compound; symmetry; case; lab value; theory; volume [Å³/atom]
neodymium cuprate (Nd₂CuO₄); I4/mmm, No. 139; -; volume 13.45 Å³/atom (20 K, diffraction); DFT (PBEsol); 12.7
As₃B₅GaP₃; P3m1, No. 156; +0.5% uniaxial strain along [0001]; -; DFT (PBEsol); 13.8